Simulation summary

[PBEsol] KLiNb2S6 in R3, (10-10) plane strained biaxially by +3%: calculated smallest direct gap = 1.228 eV
[DD-PBE0] lithium metaarsenite in P4/nmm: calculated smallest direct gap = 1.286 eV
[HSE06] In3PAs2 in Imm2, +1.6% biaxial strain in the (001) plane: calculated smallest direct gap = 0.502 eV [observed: unstrained In3PAs2 (alloy, F-43m): band gap 0.7 eV (0 K, transmission edge and photoluminescence)]
[HSE06] Be3Hg3SeTe5 in P3m1: calculated smallest direct gap = 0.506 eV, directionally averaged hole effective mass (harmonic mean) = 0.240 m_e
[HSE06] Cs3Au2I in P4/mmm: calculated smallest direct gap = 2.713 eV
[LAK] PbAu2SiSe4 in I222: calculated smallest direct gap = 1.869 eV
[r2SCAN0] Ca4Mg4Si3Ge in I4mm, under biaxial strain of +1.5% in the (001) plane, other dimensions fixed: calculated smallest direct gap = 1.254 eV
[HSE06] Y3GaSe4S2 in P1, (001) plane strained biaxially by +2.4%: calculated smallest direct gap = 2.567 eV